| crystal | symmetry | method | volume per atom [Å³/atom] | experimental value |
|---|---|---|---|---|
| K | Im-3m | rev-vdW-DF2 | 73.6 | volume = 71.77 Å³/atom (66 K, diffraction) |
| NbCr2 | P63/mmc | SevenNet-0 (machine-learned potential) | 14.1 | NbCr2 (Fd-3m): volume = 14.13 Å³/atom (diffraction) |